Simulation summary

crystal	space group	system	functional	remark	result	measured
ordered SnS0.5Se0.5	Pmm2, orthorhombic	-	DFT-PBE	-	longest Sn bond length in the first coordination shell 3.241 Å	-
ordered In0.75Ga0.25P	Amm2, orthorhombic	-	DFT-PBE	-	theoretical band-gap energy 0.6 eV	In0.75Ga0.25P (P63mc): band gap 1.6 eV (nanostructure, 10 K, photoluminescence assigned to band-to-band emission)
Ru	Fm-3m	-	SCAN	-	average volume per atom 13 Å³/atom	Ru (P63/mmc): volume 13.57 Å³/atom (diffraction)
FeTaS2Te2	P-6m2, hexagonal	-	SCAN	doubtful: it includes the strain energy of another functional's geometry	ΔEf -0.2 eV atom⁻¹	-
NaSb2NbO6	P4mm, tetragonal	at 1 GPa	r²SCAN+rVV10	-	CBM effective mass 0.57 m₀	-
Ta5NbC6	Pmmm	+1.5% biaxial strain in the (001) plane	PET-MAD-S 1.6 (machine-learned potential)	-	average volume per atom 11 Å³/atom	-
barium aluminum tantalate	Fm-3m, cubic	-	SevenNet-l3i5 (machine-learned potential)	-	incompressibility 164 GPa	-
PbMn3SnO9	Cc, monoclinic	-	PBE+U	-	a-axis lattice constant 7.839 Å; lattice parameter b 16.62 Å; length of lattice vector c 6.918 Å; conventional unit-cell parameter β 121.6 degrees	-
DyYNi4Si4	P4/mmm, tetragonal	-	DFT-PBE	-	ΔEf -0.9 eV atom⁻¹	-
V2CSi	R-3m	-	PET-MAD-S 1.6 (machine-learned potential)	without LO-TO splitting	highest-frequency Γ mode without LO–TO splitting 676 cm^-1	-
ordered AlSb0.75As0.25	Amm2, orthorhombic	-	DFT-PBE	-	lowest optical phonon frequency at Γ (imaginary shown as negative) 51.07 cm^-1	-
tin	Ia-3, cubic	-	MACE-MPA-0 (machine-learned potential)	-	average volume per atom 33 Å³/atom	Sn (I41/amd): volume 27.06 Å³/atom (298 K, diffraction)